DFT results

- trigonal Te: PET-OMAD-S (machine-learned potential) (remark: without LO-TO splitting) highest-frequency Γ mode without LO–TO splitting 129 cm^-1 [observed: highest zone-centre phonon = 142 cm⁻¹ (Raman)]
- ScGa3O6 (R3): SevenNet-l3i5 (machine-learned potential) (remark: without LO-TO splitting) highest-frequency Γ mode without LO–TO splitting 635 cm^-1
- C2Si (P3m1), -3.6% biaxial strain in the (0001) plane: CHGNet 0.3.0 (machine-learned potential) (remark: without LO-TO splitting) highest-frequency Γ mode without LO–TO splitting 956 cm^-1
- β-GaSe (P63/mmc), +1.6% biaxial strain in the (0001) plane: PET-OMat-S+D3(BJ) (machine-learned potential) (remark: without LO-TO splitting) highest-frequency Γ mode without LO–TO splitting 293 cm^-1 [observed: unstrained GaSe (hexagonal layered (beta), P63/mmc): highest zone-centre phonon = 306.4 cm⁻¹ (single crystal, Raman scattering)]
- half-Heusler YPtBi, -4.5% biaxial strain in the (111) plane, other dimensions held: LDA (remark: without LO-TO splitting) highest-frequency Γ mode without LO–TO splitting 206 cm^-1
- ordered Ga0.75Al0.25Sb (P-4m2): PBEsol (remark: without LO-TO splitting) highest-frequency Γ mode without LO–TO splitting 329 cm^-1
- MoTe2, 2D sheet: PBE (remark: without LO-TO splitting) highest-frequency Γ mode without LO–TO splitting 286 cm^-1
- ordered Cd0.5Zn0.5Se0.5Te0.5 (P3m1), +0.5% biaxial strain in the (0001) plane: PBEsol (remark: without LO-TO splitting) highest-frequency Γ mode without LO–TO splitting 184 cm^-1
- MgI2 (R-3m): SevenNet-l3i5+D3(BJ) (machine-learned potential) (remark: without LO-TO splitting) highest-frequency Γ mode without LO–TO splitting 232 cm^-1
- Pd2Si3 (P-3m1): SevenNet-l3i5 (machine-learned potential) (remark: doubtful: it relaxed to a cell whose proportions differ from the given one's by over 8%; without LO-TO splitting) highest-frequency Γ mode without LO–TO splitting 308 cm^-1
- B2 CuPd (Pm-3m), -1% biaxial strain in the (001) plane: SevenNet-0 (machine-learned potential) (remark: without LO-TO splitting) highest-frequency Γ mode without LO–TO splitting 195 cm^-1
- L10 CuNi, +3% uniaxial strain along [100]: PBE (remark: without LO-TO splitting) highest-frequency Γ mode without LO–TO splitting 270 cm^-1
- zinc-blende AlAs, +4.5% shear strain between [110] and [001]: PBEsol (remark: without LO-TO splitting) highest-frequency Γ mode without LO–TO splitting 358 cm^-1 [observed: unstrained AlAs (zinc blende, F-43m): highest zone-centre phonon = 363 cm⁻¹ (Raman)]
- HfSnO4 (Cmmm), +1% uniaxial strain along [001], other dimensions held: PET-OMat-S (machine-learned potential) (remark: without LO-TO splitting) highest-frequency Γ mode without LO–TO splitting 726 cm^-1
- FeSeS (Pmn21), +2.4% biaxial strain in the (100) plane: PBE+rVV10L (remark: without LO-TO splitting) highest-frequency Γ mode without LO–TO splitting 361 cm^-1
- HfSSe (P3m1), -2.4% biaxial strain in the (0001) plane: rev-vdW-DF2 (remark: without LO-TO splitting) highest-frequency Γ mode without LO–TO splitting 310 cm^-1
- YScSi2O7 (C2), +3.6% biaxial strain in the (001) plane, other dimensions held: r2SCAN (remark: without LO-TO splitting) highest-frequency Γ mode without LO–TO splitting 1009 cm^-1
- Ti4C3N (Pm-3m), -1.5% uniaxial strain along [001]: PET-MAD-S 1.6 (machine-learned potential) (remark: without LO-TO splitting) highest-frequency Γ mode without LO–TO splitting 627 cm^-1
- zinc-blende CdO: LAK (remark: doubtful: the differences between the cells may be largely numerical noise or rounding; without LO-TO splitting) highest-frequency Γ mode without LO–TO splitting 352 cm^-1 [observed: CdO (rocksalt, Fm-3m): highest zone-centre phonon = 262 cm⁻¹ (infrared measurements)]
- Ga3Al4As7 (R3m), R3m order with 29% unlike pairs: PBE (remark: without LO-TO splitting) highest-frequency Γ mode without LO–TO splitting 370 cm^-1
- ordered W0.5Mo0.5SSe, 2D sheet, +3.2% biaxial strain in its plane: PET-OMAD-S (machine-learned potential) (remark: without LO-TO splitting) highest-frequency Γ mode without LO–TO splitting 413 cm^-1
- Ga2AlP3 (I-4m2), -2.4% biaxial strain in the (001) plane: GFN1-xTB (tight binding) (remark: without LO-TO splitting) highest-frequency Γ mode without LO–TO splitting 403 cm^-1
- Al2O3 (R3m), +2.4% uniaxial strain along [0001], other dimensions held: rigid-ion Morse (force field) (remark: without LO-TO splitting) highest-frequency Γ mode without LO–TO splitting 868 cm^-1 [observed: unstrained Al2O3 (corundum, R-3c): highest zone-centre phonon = 751 cm⁻¹ (ceramic, Raman backscattering)]
- ordered BaZr0.5Ti0.5O3 (P4mm): PET-OMAD-S (machine-learned potential) (remark: without LO-TO splitting) highest-frequency Γ mode without LO–TO splitting 740 cm^-1